hexagonal PrNi₅ [No. 191]
functional: r²SCAN
number of electrons in occupied 5d states per Pr atom: 2.5
band center ε_5d − EF of occupied Pr states: -2.86 eV
number of electrons in occupied 3d states per Ni atom: 8.8
band center ε_3d − EF of occupied Ni states: -1.91 eV

monoclinic Ba₂SrAl₂As₄ [No. 12]
functional: r²SCAN+rVV10 shifted to the HSE06 gap
refractive index n (λ → ∞): 3.02
ion-clamped dielectric constant: 9.10
real part of the complex refractive index at 589 nm: 3.67
double refraction at long wavelengths: 0.163
birefringence at 589 nm: 0.734
direct absorption onset at α = 1 μm⁻¹: 1.20 eV

triclinic HgGeF₅ [No. 2]
functional: r²SCAN+rVV10
⟨q_Bader⟩(Hg): 0.82 e
⟨q_Bader⟩(Ge): 2.79 e
⟨q_Bader⟩(F): -0.72 e

monoclinic Li₂Cu₃(SeO₃)₂(SeO₄)₂ [No. 15]
functional: r²SCAN
E_f: -1.0 eV atom⁻¹

tetragonal Hf₃Ni₄Sb₂As₂ [No. 121]
functional: r²SCAN
E(VB) − E(VB−1): 0.00 eV

Th3P4-type La₃Se₄
functional: r²SCAN+rVV10
remark: metallic, and in good metals electrons carry most of the heat
electronic part of the thermal conductivity (WF law, r2SCAN, 300 K): 2.1 W/m-K
Pugh ratio (K/G): 2.62
longitudinal wave speed cL: 4.08 km s⁻¹
transverse speed of sound: 2.05 km s⁻¹
average acoustic velocity: 2.30 km s⁻¹
T_Debye: 230 K
minimum phonon thermal conductivity: 0.51 W/m-K
expt.: Debye temperature = 201 K (calorimetric, low-temperature heat capacity)

rhombohedral Mg₂PBr [No. 166]
functional: r²SCAN
hole eff. mass (ab plane): 0.53 mₑ
hole effective mass along c: 24 mₑ

monoclinic LaBeThN₃ [No. 11]
functional: r²SCAN
NN Be–N separation: 1.66 Å
NN Th–N separation: 2.40 Å
NN La–N separation: 2.53 Å

tetragonal Sr₈P₅Br [No. 82]
functional: r²SCAN+rVV10
Vzz at the Br nucleus: 1.40 ×10²¹ V/m²
ηQ(Br): 0.00
modulus of the bromine nuclear quadrupole coupling e²Qq/h: 10.5 MHz
max. NQR freq. (Br): 5.23 MHz

tetragonal TmAgS₂ [No. 109]
functional: r²SCAN
conduction-band effective mass parallel to the ab plane: 0.34 mₑ
electron m* (∥ c): 0.23 mₑ

YRu2RhC [P4/mmm]
functional: r²SCAN
remark: metallic, and in good metals electrons carry most of the heat
Pugh ratio (K/G): 1.82
longitudinal wave speed cL: 6.41 km s⁻¹
transverse speed of sound: 3.61 km s⁻¹
average acoustic velocity: 4.02 km s⁻¹
T_Debye: 494 K
minimum phonon thermal conductivity: 1.3 W/m-K

hexagonal Co(OH)Cl [No. 186]
functional: r²SCAN+U+rVV10
NN O–H separation: 0.97 Å
NN Co–O separation: 2.09 Å
NN Co–Cl separation: 2.51 Å

Pd12Au3Al [P4/mmm]
functional: r²SCAN
⟨q_Bader⟩(Pd): -0.11 e
⟨q_Bader⟩(Au): -0.16 e
⟨q_Bader⟩(Al): 1.84 e

orthorhombic Ca₂NiSn₃ [No. 69]
functional: r²SCAN
NN Ni–Sn separation: 2.44 Å
NN Ca–Sn separation: 3.37 Å

trigonal YTiNbO₆ [No. 163]
functional: HSE06
calculated Eg^dir: 4.95 eV
calculated band gap including spin-orbit coupling: 4.93 eV

rhombohedral Sr₂CaNi₉ [No. 166]
functional: r²SCAN
Sr-4d N(EF) per eV per Sr atom: 0.23
Ca-3d N(EF) per eV per Ca atom: 0.12
Ni-3d N(EF) per eV per Ni atom: 0.74